Within PET-OMat-S (machine-learned potential), the (001) Ni3Zn2Sn2 surface (C2/m, monoclinic) (4.7 Å thick layer) is found to have a γ_surf of 0.93 J m-2.
the (110) Zr2CN surface (P4/mmm, tetragonal) (7.0 Å thick layer) was studied in AM05 (remark: doubtful: it includes the strain energy of another functional's geometry), where its γ_surf equals 1.70 J m-2.
An isolated sheet of ScSbTe3 was studied in PBEsol, where its lattice parameter a equals 4.139 Å, its cell length b equals 7.253 Å and its thickness t measured between outermost atomic centres equals 7.193 Å.
Within PW91, the (101) LaRu2P2 surface (I4/mmm, tetragonal) (3.8 Å thick layer) is found to have a γ_surf of 1.49 J m-2.
Within HSEsol, vanadium-site Mn in VWN2 (Imm2, orthorhombic) (1 of 8 replaced) is found to have a net magnetic moment of the simulation cell (spin only) of 7.118 μ_B and a maximum local spin moment of 3.785 μ_B.
A (100)-oriented slab of Mg3ZnO4 (≈8 Å thick, Mg → Sn substitution at the outermost Mg sites) was studied in HSE06@PBE, where its calculated direct gap E_g,dir equals 2.886 eV.
Si substituting for P in Al2NP (R3m) (1 in 7) was studied in PBE (remark: doubtful: it includes the strain energy of another functional's geometry), where its substitution energy equals 2.42 eV.
Within PBE, the (110) PtPdNi2 surface (Pmmm, orthorhombic) (4.3 Å thick layer) is found to have an electron work function of 5.23 eV.
Within MACE-MPA-0 (machine-learned potential), CsRb2TaO8 (I-42m, tetragonal) is found to have an isotropic shear modulus μ (Hill approximation) of 17.13 GPa, an E_VRH of 44.84 GPa, a single-crystal elastic constant C11 of 69.24 GPa, a single-crystal elastic constant C12 of 34.30 GPa, a single-crystal elastic constant C13 of 22.90 GPa and a single-crystal elastic constant C33 of 57.68 GPa.
Within PBEsol, RhCo (P-6m2, hexagonal) is found to have a mean atomic volume of 12.3 Å^3/atom.
Within r2SCAN+SOC, TiSiO4 (C2) is found to have a calculated energy band gap of 4.12 eV.
Mg2SnSiN4 (I-4) was studied in SevenNet-0 (machine-learned potential), where its bulk modulus equals 139 GPa.
Within MACE-MPA-0 (machine-learned potential), the (010) ScGaN2 surface (Pmmn, orthorhombic) (6.7 Å thick layer) is found to have a γ_surf of 0.90 J m-2.
Within PBE, aluminium tantalate (C2/m, monoclinic) is found to have a lattice parameter a of 12.27 Å, a cell length b of 3.812 Å, a unit-cell edge length c of 6.514 Å, a volumetric mass density of 6.224 g/cm3, a mean NN distance of 1.880 Å and a β (conventional cell) of 107.7 deg. In experiments on it, a = 12.135, b = 3.776, c = 6.449 Å (database entry for the structure in Z. Anorg. Allg. Chem. 596, on the paper's own axes). In experiments on AlTaO4 (alumotantite, Pbcn), the density is 7.47 g/cm³.
half-Heusler ScNiSb (F-43m) was studied in HSE06, where its calculated largest E_g near the Fermi energy equals 0.465 eV and its calculated occupied-unoccupied gap equals 0.465 eV. Measurements on it find a band gap of 0.38 eV (Arrhenius fit of resistivity).
Within LDA, the (001) surface of Ru2Pt (Immm) (12.4 Å film) (remark: doubtful: it includes the strain energy of another functional's geometry) is found to have a γ_surf of 3.85 J m-2.
Within PBE, Al-site Zn (next to 4 Al and 10 Li) in Li5Al4 (P-3m1, trigonal) (1 of 16 replaced) (remark: doubtful: it includes the strain energy of another functional's geometry) is found to have a substitution energy of -0.06 eV.
Within PBE, neutral Sn on the Ca site in CaLaSn (P63/mmc, hexagonal) (36 atoms per supercell, pure elements as reference) is found to have an energy of formation of 0.16 eV.
Within PBE, the (110) B2 MgRh surface (13.1 Å thick layer) is found to have an electron work function of 4.26 eV.
Within MS2, an isolated sheet of TiMoSe4 is found to have an electron work function of 5.75 eV.
Neutral Pb on the Ge site in PbGe (F-43m, cubic) (32-site supercell, μ_Pb at the Pb-rich limit) was studied in PBE, where its energy of formation equals 0.63 eV.
A (001)-oriented slab of CoPt (~9 Å thick ({10-10} of the parent hexagonal lattice), outermost Pt replaced by Si) was studied in PBEsol (remark: doubtful), where its DOS near E_F (about ±0.2 eV) equals 1.154 states/eV per atom.
Neutral Sn on the S site in shandite Ni3Sn2S2 (28 atoms per supercell, pure elements as reference) was studied in MACE-MPA-0 (machine-learned potential), where its energy of formation equals 1.58 eV.
BaPb2Zn3O6 (C2) was studied in PBE0@PBE, where its calculated energy band gap equals 4.05 eV.